Calculated properties

PET-OMAD-S (machine-learned potential) gives MgSnSSe (R3m) a volume of 22.1 Å³ per atom.

DFT (PBE) gives TiO2 (P3221) a volume of 20.2 Å³ per atom. Experiment gives TiO2 (P42/mnm) a volume of 10.40 Å³/atom (diffraction).

PET-OMat-S+D3(BJ) (machine-learned potential) gives MnC2O6 (P21/c) a volume of 14.5 Å³ per atom. When MnC2O6 (C2/c) is measured, the volume is 14.68 Å³/atom (diffraction).

DFT (PBEsol) predicts that Sn2Hf3GeSi2O16 (Pmm2) has a volume of 10.8 Å³ per atom.

CHGNet 0.3.0 (machine-learned potential) gives LiCuIn2Te4 (I-4) a volume of 32.4 Å³ per atom.

DFT-LDA predicts that zinc-blende InSb (F-43m) has a volume of 33.2 Å³ per atom. When it is measured, the volume is 34.12 Å³/atom (diffraction).

DFT-LDA gives Ni2TlS2 (I4/mmm) a volume of 16.8 Å³ per atom. As measured, it has a volume of 18.36 Å³/atom (diffraction).

DFT (PBEsol) predicts that Sn3PbGe4Si4 (Cm) has a volume of 25.7 Å³ per atom.

PET-OMat-S (machine-learned potential) predicts that Zr2VW3Si3 (Amm2) has a volume of 16.1 Å³ per atom.

PBE+D3(BJ) gives Li3PSe4 (I-42m) a volume of 21.9 Å³ per atom.

DFT (PBEsol) gives La4S3OTe2 (C222) a volume of 27.5 Å³ per atom.

PET-MAD-S 1.6 (machine-learned potential) predicts that L12 Sc3In has a volume of 23.2 Å³ per atom. Measurements on Sc3In (P63/mmc) find a volume of 23.13 Å³/atom (diffraction).

SevenNet-l3i5 (machine-learned potential) predicts that LiInO2 (I41/amd) has a volume of 11.4 Å³ per atom.

DFT (PBEsol) predicts that Hf2TiSnO8 (Immm) has a volume of 11.8 Å³ per atom.

DFT (PBE) gives PtAu3Bi2Sn2 (P3m1) a volume of 24.6 Å³ per atom.

DFT (PBEsol) gives Sr2HfZrO6 (I4/m) a volume of 13.6 Å³ per atom.